DFT results

At the LDA (VWN)+U level, Na2NiO2 (P-3m1) shows a maximum atom-resolved spin moment of 1.538 μ_B.
According to DFT-PBE, BLuNi₂ (P6₂22) has a maximum atom-resolved spin moment of 0.000 μ_B.
At the DFT-PBE level, SmB5P (P4mm) (+1.2% uniaxial strain along [001]) shows a magnetization M of 0.84 μB/atom.
At the PBE+U level, Rb2KCrO3 (P21/c) shows a lattice constant a of 6.972 Å, a unit-cell edge length b of 11.76 Å, a unit-cell edge length c of 7.147 Å and an angle β between the conventional lattice vectors a and c of 99.20 degrees.
At the hybrid DFT (HSE06) level, cubic PbTiO3 (Pm-3m) shows a computed direct band gap of 2.712 eV.
According to rSCAN, rock-salt SnSe (Fm-3m) (+2.4% biaxial strain in the (110) plane) has a mean atomic volume of 28.0 Å³ per atom. In experiments on unstrained SnSe (Fm-3m), the volume is 27.27 Å³/atom (diffraction).
According to PET-MAD-S 1.6 (machine-learned potential), omega-phase titanium has a G_VRH of 55.94 GPa, an E_Hill of 142.2 GPa, a stiffness matrix element C11 of 178.3 GPa, a stiffness matrix element C12 of 78.44 GPa, a stiffness matrix element C13 of 48.12 GPa and a stiffness matrix element C33 of 225.7 GPa. In experiments on it, the shear modulus is 60 GPa (polycrystal, resonant ultrasound), the Young's modulus is 152 GPa (polycrystal, resonant ultrasound), the C11 is 178.9 GPa (300 K, measured polycrystal stiffness), the C12 is 90.2 GPa (300 K, measured polycrystal stiffness), the C13 is 60.8 GPa (300 K, measured polycrystal stiffness) and the C33 is 228.4 GPa (300 K, measured polycrystal stiffness).
At the PBE+D3(BJ) level, cubic BaCl2 (Fm-3m) shows a G_VRH of 12.35 GPa, an E_Hill of 32.81 GPa, a ΔE relative to P6̄2m of 0.34 meV/atom, a ν_H of 0.329 and a polycrystalline longitudinal sound velocity of 3.678 km s⁻¹.
At the DFT (r2SCAN) level, CdSbS2Br (C2/m) (-1.5% uniaxial strain along [100]) shows a lattice constant a of 12.87 Å, a unit-cell edge length b of 3.955 Å, a unit-cell edge length c of 9.858 Å, a density of 5.008 g/cm³, an average nearest-neighbor distance of 2.605 Å and a minimum first-shell coordination distance d_min of S of 2.484 Å. Experiment gives CdSbS2Br (C2/m) a = 12.938 Å (293.15 K, X-ray diffraction, on the paper's own axes).
At the rigid-ion Morse (force field) level, BaTiO3 (Amm2) (-1% biaxial strain in the (010) plane) (remark: doubtful) shows a mean atomic volume of 12.6 Å³ per atom. In experiments on unstrained BaTiO3 (Amm2), the volume is 12.85 Å³/atom (diffraction).
At the PET-OMat-S (machine-learned potential) level, Fe₂MnNi₅Pd₄ (P4mm) shows a mean atomic volume of 12.8 Å³ per atom.
At the DFT-PBEsol level, GaInN₂ (Cm) (-4.5% [001] uniaxial strain) shows a mean atomic volume of 13.1 Å³ per atom.
According to MACE-MPA-0 (machine-learned potential), C₄N₄Nb₇Ta (C2) has a mean atomic volume of 11.3 Å³ per atom.
At the DFT (LDA) level, PbSrHfTiO6 (F-43m) shows an electron effective mass m* of 0.64 mₑ.
According to DFT (r2SCAN), Cu₅W (P6₃22) has a lattice constant a of 4.467 Å, a unit-cell edge length c of 8.578 Å, a density of 11.23 g/cm³ and an average nearest-neighbor distance of 2.565 Å.
According to DFT-PBE, Co₂GaGePt₂ (P6̄m2) (remark: doubtful: it includes the strain energy of another functional's geometry) has an E_form of -0.18 eV per atom.
At the PET-OMat-S (machine-learned potential) level, Cd₂SSe (P4̄m2) ((001)-plane biaxial strain: +4.5%) (remark: without LO-TO splitting) shows a maximum zone-center phonon frequency (no LO-TO splitting) of 223 cm-1.
At the PET-OMAD-S (machine-learned potential) level, Al₉Nb₃Ti₄ (P4/mmm) (biaxially strained by -3% in the (001) plane, cell otherwise fixed) shows a strain energy of 24.33 meV/atom and an average in-plane stress (tensile positive) of -8.567 GPa.
At the DFT-PBE level, BaO₆SrZr₂ (Fm3̄m) shows an electron effective mass m* of 0.51 mₑ.
At the DFT-PBEsol level, CuMnO₂ (P1̄) (pressurized to 5 GPa) shows a magnetization M of 0.00 μB/atom.
At the DFT-PBEsol level, Al₄Ni₃Pt (P4/mmm) (-3% [110] uniaxial strain) shows a density of states within about 0.2 eV of the Fermi energy of 0.423 states/eV per atom, a strain energy of 5.412 meV/atom and a stress along the uniaxial loading direction (positive for tension) of -4.232 GPa.
At the DFT-PBEsol level, HfO₈Si₂Sn (Imm2) (pressurized to 5 GPa) shows an electron effective mass m* of 0.34 mₑ.
According to DFT (r2SCAN), Au₂CoCuSn₄ (P2/m) (uniaxial ε_[001] = +1.5%, ε_⊥ = 0) has an average nearest-neighbor distance of 2.637 Å, a minimum first-shell coordination distance d_min of Co of 2.625 Å and a maximum distance from Co to its first-shell neighbors of 2.651 Å.
According to MACE-MPA-0 (machine-learned potential), O₁₂Pb₄RuTa₂Ti (I4/mmm) has a lowest zone-center optical phonon frequency (negative if imaginary) of -101.8 cm-1.